First-principles data

formula & symmetry & system & functional & result & measured \\
\hline
ZrGa$_2$Al & Fm$\bar{3}$m, cubic & - & DFT (PBEsol) & heat of formation -0.07 eV atom⁻¹ & - \\
CaZn$_2$P$_2$ & P$\bar{3}$m1, trigonal & - & LDA (VWN) & theoretical minimum direct energy gap 0.923 eV & - \\
bcc K & - & ε_[110] = +2%, uniaxial & DFT-LDA & V/N 58.9 Å^3/atom & unstrained K (Im-3m): volume = 72.23 Å³/atom (78 K, diffraction) \\
CaMg$_2$N$_2$ & P$\bar{3}$m1, trigonal & - & PET-OMat-S (machine-learned potential) & heat of formation -0.84 eV atom⁻¹ & - \\
B$_3$SbAs$_2$ & Imm2, orthorhombic & - & PET-OMAD-S (machine-learned potential) & bulk elastic modulus 120 GPa & - \\
gamma TiAl & - & - & MACE-MPA-0 (machine-learned potential) & V/N 16.1 Å^3/atom & - \\
Ta & Im$\bar{3}$m, cubic & (001)-plane biaxial strain: +1.5% & DFT (PBEsol) & V/N 17.9 Å^3/atom & unstrained Ta (Im-3m): volume = 18.01 Å³/atom (diffraction) \\
B2 RhY & Pm$\bar{3}$m, cubic & - & PET-OMAD-S (machine-learned potential) & polycrystalline longitudinal elastic wave velocity v$_l$ 4.295 km/s; polycrystalline shear wave velocity 1.948 km/s; Debye temperature (elastic) 243.8 K & - \\
TaWCu$_2$ & Fm$\bar{3}$m, cubic & - & r2SCAN meta-GGA & heat of formation 0.43 eV atom⁻¹ & - \\
B1 HfN & - & - & r2SCAN meta-GGA & V/N 11.6 Å^3/atom & volume = 11.53 Å³/atom (diffraction) \\
LuYO$_3$ & P3m1, trigonal & - & PET-OMAD-S (machine-learned potential) & lowest ω$_{opt}$(Γ) (< 0 if imaginary) 92.32 cm⁻¹ & - \\
hexagonal MoP & - & at 8 GPa & DFT (PBE) & electronic DOS in a window of about ±0.2 eV centered on the Fermi energy 0.381 states/eV per atom; avg. Fermi velocity v$_F$ 6.308 10⁵ m/s & - \\
MgAgAs-type HfNiSn & - & at 8 GPa & r2SCAN meta-GGA & V/N 17.7 Å^3/atom & HfNiSn (F-43m) at ambient pressure: volume = 18.77 Å³/atom (diffraction) \\
GaAlP$_2$ & P3m1, trigonal & ε_[0001] = +2%, uniaxial & DFT (PBEsol) & bulk elastic modulus 81 GPa & - \\
AlB$_2$N$_2$P & P3m1, trigonal & - & LAK & V/N 9.7 Å^3/atom & - \\
alpha-quartz SiO2 & P3121 & at 2 GPa & non-SCC DFTB (tight binding) & V/N 11.5 Å^3/atom & SiO2 (P3221) at ambient pressure: volume = 12.57 Å³/atom (diffraction) \\